DFT results

With r2SCAN meta-GGA, we obtain for thallium silver gold telluride (Tl2AgAuTe4) in I-4 an average volume per atom of 35 A^3/atom.
With r2SCAN+rVV10, we obtain for CdV2O2Cl4 in P21/c an average volume per atom of 20 A^3/atom.
Calculations on Cr3N in P6322 with DFT (PBEsol) yield an average volume per atom of 10 A^3/atom.
With HSE06 hybrid DFT, we obtain for BaC2CdO6 in R-3c an average volume per atom of 14 A^3/atom.
Calculations on As2Si in Cm with r2SCAN+rVV10 yield an average volume per atom of 23 A^3/atom. Measurements on As2Si (Pa-3) find a volume of 18.21 Å³/atom (diffraction).
Calculations on cesium silver telluride (Cs4Ag2Te3) in Cmcm with r2SCAN meta-GGA yield an average volume per atom of 45 A^3/atom.
Calculations on Cs4K3NiO8 in P-1 with r2SCAN+U yield an average volume per atom of 22 A^3/atom.
Calculations on thorium osmium silicide (Th2OsSi3) in P6/mmm with r2SCAN meta-GGA yield an average volume per atom of 21 A^3/atom.
With DFT (PBEsol), we obtain for titanium hydride (TiH) in P-42m an average volume per atom of 9 A^3/atom.
Calculations on BaZrSe3 in Cmc21 with r2SCAN+rVV10 yield an average volume per atom of 28 A^3/atom.
Calculations on Ba2SiH in Pmn21 with r2SCAN meta-GGA yield an average volume per atom of 29 A^3/atom.
With r2SCAN+rVV10, we obtain for lithium silicide (LiSi) in P-43m an average volume per atom of 19 A^3/atom. Measurements on LiSi (I41/a) find a volume of 15.70 Å³/atom (293 K, diffraction).